According to r2SCAN, fluorite-type AuGa<sub>2</sub> (uniaxially strained by -2.4% along [001]) has a volume per atom of 18.9 Å³/atom. In the lab, unstrained AuGa2 (Fm-3m) shows a volume of 18.57 Å³/atom (diffraction).

According to PBE, rock salt AsSn (Fm-3m) (uniaxially strained by +1% along [001]) has a volume per atom of 24.6 Å³/atom.

According to rigid-ion Morse (force field), rhombohedral BaO<sub>3</sub>Ti (under an applied pressure of 5 GPa) (remark: doubtful) has a volume per atom of 12.5 Å³/atom. Experiment gives BaO3Ti (R3m) at ambient pressure a volume of 12.84 Å³/atom (diffraction).

According to PBEsol, LuCdGe (P63mc) has a volume per atom of 20.4 Å³/atom.

According to PBEsol, C<sub>4</sub>MoTaW<sub>2</sub> (Pmm2) has a volume per atom of 10.5 Å³/atom.

According to PET-OMAD-S (machine-learned potential), ordered Zn<sub>0.75</sub>Cd<sub>0.25</sub>Te (P-43m) has a volume per atom of 29.5 Å³/atom.

At the r2SCAN level, VMn (Pm-3m) shows a volume per atom of 11.6 Å³/atom. In experiments on it, the volume is 12.19 Å³/atom (diffraction).

At the PBEsol level, antifluorite Na<sub>2</sub>Se (under an applied pressure of 0.5 GPa) shows a volume per atom of 25.3 Å³/atom. Experimentally, Na2Se (Fm-3m) at ambient pressure has a volume of 26.31 Å³/atom (diffraction).

At the PET-OMAD-S (machine-learned potential) level, sulvanite-type Cu<sub>3</sub>NbSe<sub>4</sub> shows a volume per atom of 21.8 Å³/atom.

According to GFN1-xTB (tight binding), alpha-Sn (Fd-3m) has a volume per atom of 34.4 Å³/atom. In the lab, Sn (Fd-3m) shows a volume of 34.19 Å³/atom (diffraction).

According to PET-OMat-S (machine-learned potential), Rb (Fm-3m) has a volume per atom of 91.4 Å³/atom. Experiment gives Rb (Im-3m) a volume of 88.70 Å³/atom (90 K, diffraction).

According to PBE, B1 MgSe has a volume per atom of 20.8 Å³/atom.

At the PBEsol level, half-Heusler LuNiSb (F-43m) shows a volume per atom of 19.7 Å³/atom. As measured, LuNiSb (F-43m) has a volume of 20.04 Å³/atom (diffraction).

At the PET-OMAD-S (machine-learned potential) level, diamond (C) (under an applied pressure of 20 GPa) shows a volume per atom of 5.4 Å³/atom. Experiment gives C (Fd-3m) at ambient pressure a volume of 5.67 Å³/atom (313 K, diffraction).

At the PBEsol level, CsKH2F4 (I422) shows a volume per atom of 16.0 Å³/atom.

At the r²SCAN+rVV10 level, CN<sub>2</sub>Ti<sub>2</sub>V (P3m1) shows a volume per atom of 9.3 Å³/atom.